DFT results

When ordered Mg₀.₂Zn₀.₈S (space group R3m) is calculated with HSE06 (remark: doubtful: it includes the strain energy of another functional's geometry), the enthalpy of formation is -1.1 eV atom⁻¹.
When AgPd₃AuSn (space group P1) is calculated with r2SCAN, the enthalpy of formation is -0.3 eV atom⁻¹.
When MgRh₅ (space group P6̄2m) is calculated with HSEsol, the atomic volume is 14 Å3/atom.
When Li3CuCl4 (space group I-42m) is calculated with PBEsol, the bulk modulus is 31 GPa.
When scheelite-type strontium molybdate(VI) (+1.5% biaxial strain in the (001) plane) is calculated with r2SCAN, the atomic volume is 15 Å3/atom. When unstrained SrMoO4 (I41/a) is measured, the volume is 14.64 Å³/atom (298 K, diffraction).
When L12 Pd₃Au is calculated with PBEsol (remark: doubtful), the average band velocity magnitude at E_F is 2.507 10⁵ m/s.
When calcium tin oxide (CaSnO₃) (space group Imma) is calculated with r2SCAN, the enthalpy of formation is -2.5 eV atom⁻¹.
When Sr₂MnO₃ (space group Immm) is calculated with LDA, the density of states within about 0.2 eV of the Fermi energy is 0.204 states/eV per atom, the spin polarisation in the vicinity of the Fermi level is -28.87 % and the largest atomic spin magnetic moment is 3.063 Bohr magnetons.
When Zr₂FePd (space group P4/mmm) is calculated with PBEsol, the net magnetic moment μ is 0.2 μ_B/atom.
We ran vdW-DF on MgLiAgTiSe₄ (space group I4̄) and found that its directionally averaged hole effective mass (harmonic mean) is 1.317 m₀, its Hill-averaged shear modulus G_H is 10.36 GPa, its Hill-averaged Young's modulus is 28.18 GPa, its elastic modulus C11 is 45.50 GPa, its elastic modulus C12 is 27.59 GPa and its elastic modulus C13 is 29.10 GPa.
We ran optB88-vdW on Ti₂TaAl₃ (space group Cmmm) and found that its density of states within about 0.2 eV of the Fermi energy is 0.678 states/eV per atom.
When Y₂C₃N₆ (space group C2/m) is calculated with evGW0@r2SCAN, the computed E_g (direct) is 4.539 eV.